VBiO3 in Pnma, (100) surface, 8.4 Å film; PBEsol; γ$_{surf}$: 0.9 J/m2
ordered InAs$_{0.25}$Sb$_{0.75}$ in P$\bar{1}$, neutral In on the Sb site (In$_\text{Sb}$) (site 1 of 2), 32-atom cell, from the pure elements; LDA (remark: doubtful: it includes the strain energy of another functional's geometry); formation enthalpy: 0.0 eV
MgZrN$_2$ in I4$_1$/amd; PET-OMAD-S (machine-learned potential); formation energy per atom: -1.5 eV atom⁻¹
Ir₂DySi₂ in #139; HSE06; density of states within about 0.2 eV of the Fermi energy: 0.247 states/eV per atom; DOS spin polarization near E$_F$: 4.15 %; highest spin moment of any atom: 5.043 μ_B [observed: ordered moment 10 μB (for Dy, neutron diffraction and Mössbauer study)]
L10 CoPt; HSE06 (remark: doubtful: it relaxed to a cell whose proportions differ from the given one's by over 8%); density of states within about 0.4 eV of the Fermi energy: 0.305 states/eV per atom; DOS spin polarization near E$_F$: -34.22 %; highest spin moment of any atom: 2.472 μ_B [observed: ordered moment 1.7 μB (for Co, on a powder)]
FeCoGaSi(110) surface in F$\bar{4}$3m, 7.9 Å film; HSE06 (remark: doubtful: the cells may be in different spin or electronic states, so their differences needn't come from the stated change); work function φ: 4.8 eV
FrCuAs in C2/m, (110) surface, 11.9 Å film; r²SCAN+SOC; ionization potential: 3.8 eV
Ga7AlAs7Sb in R3m, neutral Sb-on-As antisite (site 3 of 7), 48-atom cell, from the pure elements; HSE06 (remark: doubtful: it includes the strain energy of another functional's geometry); formation enthalpy: 0.8 eV
Re2WNi12 in I4/m; r2SCAN; volumetric mass density: 12.44 g/cm^3; average nearest-neighbour interatomic distance: 2.491 Å; a: 5.639 Å; c-axis lattice parameter: 10.59 Å; avg. distance from Re to its 12 NNs: 2.506 Å; avg. distance from W to its 12 NNs: 2.520 Å
Co$_2$NiB in C2, Ni-site Cu (Cu$_\text{Ni}$), 1 in 8; PBEsol; density of states within about 0.4 eV of the Fermi energy: 1.012 states/eV per atom; DOS spin polarization near E$_F$: -49.46 %; net μ$_{spin}$ per cell: 19.92 μ_B; highest spin moment of any atom: 1.452 μ_B
ZB indium(III) arsenide, neutral In on the As site (In$_\text{As}$), 32-atom cell; r2SCAN; average outward displacement of the defect's nearest neighbors: 0.104 Å; max. displacement of host atoms: 0.104 Å
PtBr2I2 in C2/m; DD-RSH-CAM; calculated largest spacing between adjacent energy levels near the Fermi level: 0.917 eV; calculated energy of the lowest unoccupied state relative to the highest occupied state: 0.917 eV
PbSnS$_2$(010) surface in C2/m, 16.4 Å film; WC (remark: doubtful: the cells may differ in a second way, such as a distortion that only some of them made, so their differences needn't come from the stated change); ionization potential: 4.2 eV
Sc8ZrN6 in R-3, O substituting for N, 16.7% O; HSE06 (remark: doubtful: the average over energy may be far from the value at the Fermi level itself, and can even change the other way); density of states within about 0.4 eV of the Fermi energy: 0.309 states/eV per atom
ordered Cd$_{0.6}$Hg$_{0.4}$Te in Cm, neutral Cd self-interstitial (Cd$_\text{i}$), 30-atom cell, from the pure elements; MS-B86bl (remark: doubtful: it includes the strain energy of another functional's geometry); formation enthalpy: 0.8 eV
cobalt ditelluride in C2/m; MS-PBEl (remark: doubtful: it includes the strain energy of another functional's geometry); formation energy per atom: -0.3 eV atom⁻¹ [observed: CoTe2 (Pnnm): formation enthalpy -19.5 kcal/mol (measured at 603-723 K, corrected to 298 K with estimated heat capacity change, emf cell)]
BeZnTe2 in P3m1; MACE-MPA-0 (machine-learned potential); formation energy per atom: -0.4 eV atom⁻¹
ZnSnF6 in R-3, Ga substituting for Sn, 1 in 4; BEEF-vdW; calculated largest spacing between adjacent energy levels near the Fermi level: 3.878 eV; calculated energy of the lowest unoccupied state relative to the highest occupied state: 0.000 eV
tavorite-type LiFeSO$_4$F; r2SCAN; calculated largest spacing between adjacent energy levels near the Fermi level: 1.805 eV; calculated energy of the lowest unoccupied state relative to the highest occupied state: 1.140 eV
Re₂SSeTe₂ in P1̄, No. 2, free-standing 2D crystal, 2-layer-thick film; mBEEF; ionization potential: 5.2 eV
CaRuGa$_2$(010) surface in Pnma, 10.2 Å film; HISS; calculated band gap: 0.0 eV
ordered In$_{0.5}$Al$_{0.5}$Se(100) surface in I4/mcm, 12.2 Å film; SG4; work function φ: 4.9 eV
Sc$_5$Rh$_4$Sn in P4/mmm; PET-OMAD-S (machine-learned potential); G$_H$: 47.72 GPa; E$_{Hill}$: 125.5 GPa; elastic constant C$_{11}$: 194.3 GPa; elastic constant C$_{12}$: 69.93 GPa; elastic constant C$_{13}$: 80.33 GPa; elastic constant C$_{33}$: 165.1 GPa
Rb$_3$WO$_3$F$_3$ in R3, O-site P (P$_\text{O}$), 1 in 9; M05-2X (remark: doubtful); calculated largest spacing between adjacent energy levels near the Fermi level: 3.862 eV